| crystal | symmetry | system | theory | result | lab value |
|---|---|---|---|---|---|
| LiH | Fm-3m | (110) surface, 5.6 Å film | PBEsol | film thickness measured between the outermost atomic centers 4.184 Å | - |
| hexagonal NiTe | - | - | SevenNet-l3i5 (machine-learned potential) | atomic volume 18.5 Å³/atom | volume = 18.15 Å³/atom (diffraction) |
| NaLi2H3 | #164 | (10-10) surface plane, 10.5 Å film | HSE06@PBE | theoretical energy band gap 3.04 eV | - |
| M'-YTaO4 | #13 | (010) surface plane, 10.8 Å film | PBEsol | electron affinity 3.54 eV | - |
| As2Se3 | P21/c | sheet, 1 layer | PBE+D3 | cleaving energy 0.34 J/m^2 | - |
| PtNi3Ge2Si2 | #38 | substitutional Sb on the Ge site (6-fold site), 12.5% Sb | PBE | average DOS within approximately ±0.4 eV of the Fermi level 0.341 states/eV per atom | - |
| GaAl2P3 | #156 | (11-20) surface plane, 3.9 Å film | PBEsol | electron affinity 3.85 eV | - |
| CaBe2Ge2-type LaNi2As2 | - | (100) surface plane, 4.3 Å film | PBE | average DOS within approximately ±0.2 eV of the Fermi level 0.624 states/eV per atom | - |